First-principles data

At the PBE level, Ruddlesden–Popper bilayer strontium ruthenate [I4/mmm] (-0.75% uniaxial strain along [110]) shows an average volume per atom of 13.4 Å³/atom. Experiment gives unstrained Sr3Ru2O7 (I4/mmm) a volume of 12.96 Å³/atom (diffraction). At the PET-MAD-S 1.6 (machine-learned potential) level, alpha-sodium disulfide [P-62m] shows an average volume per atom of 22.3 Å³/atom. Experimentally, NaS (R-3m) has a volume of 26.23 Å³/atom (diffraction). At the LDA level, HfMoN₂ [P-3m1] (remark: doubtful) shows a mean Fermi velocity ⟨vF⟩ of 3.546 10⁵ m/s. According to PBE, InGaSc₂N₄ [R3m] (+3% biaxial strain in the (0001) plane) has a computed direct band gap of 1.110 eV. At the rev-vdW-DF2 level, Al₂PBr [P-6m2] (at 8 GPa) shows a relative volume change of -15.89 %. According to MACE-MPA-0 (machine-learned potential), NaLiCo₂O₄ [P2/m] has an average volume per atom of 9.2 Å³/atom. According to HSE06@PBE, Tl₃AsSe₂S [Cm] (+2.25% biaxial strain in the (001) plane) has a computed VBM–CBM gap of 0.75 eV. According to SevenNet-0 (machine-learned potential), PdCuSn2 [P-3m1] has a lowest optical phonon frequency at Γ (imaginary shown as negative) of 36.16 1/cm. According to PBE, Al₂PAs [R3m] (at 8 GPa) has a cell parameter a of 3.855 Å, a c-axis length of 18.89 Å, a ρ of 3.276 g/cm³, a mean distance to the closest neighbouring atom of 2.341 Å, a shortest Al–neighbor distance in the first coordination shell of 2.320 Å and a first-shell Al bond distance (max.) of 2.401 Å. At the HSE06@PBE level, MoWO₆ [P4mm] (-3.6% uniaxial strain along [110], other dimensions held) (remark: doubtful: the cells may differ in a second way, such as a distortion that only some of them made, so their differences needn't come from the stated change) shows a computed direct band gap of 1.332 eV. At the MACE-MPA-0 (machine-learned potential) level, PbSi₉ [I-4m2] shows a lowest optical phonon frequency at Γ (imaginary shown as negative) of 55.65 1/cm. At the BLYP level, Si₇C₃ [R3m] shows a mean density of states in a window of roughly ±0.2 eV centred on EF of 0.145 states/eV per atom, a Voigt–Reuss–Hill shear modulus of 72.77 GPa, an E_VRH of 176.6 GPa, a C11 of 175.1 GPa, a C12 of 26.01 GPa and a C13 of 69.43 GPa.